DFT results

## AcP (space group Fm-3m)
a fit to the RPA's screening (on r2SCAN's bands) results
reciprocal screening length: 1.27 Å⁻¹

## Cu$_{3}$WO$_{6}$ (space group P1, #1)
r2SCAN meta-GGA results
average volume per atom: 12.2 Å³ per atom
expt.: Cu3WO6 (Pa-3): volume = 11.75 Å³/atom (diffraction)

## LiCdI$_{3}$ (space group P3m1, #156)
vdW-DF3-opt2 results
calculated density: 4.88 g/cm³

## MnFe$_{2}$IrO$_{8}$ (space group Imm2, #44)
r2SCAN meta-GGA results
remark: the magnetic order is undecided
net spin moment: 0.15 μ_B/atom